How well do first-principles methods describe C13H8Cl2O (C2/c)?

Volume
- experiment: 11.37 Å³/atom (164 K, diffraction)
- calculated, r2SCAN+rVV10: 10.83 Å³/atom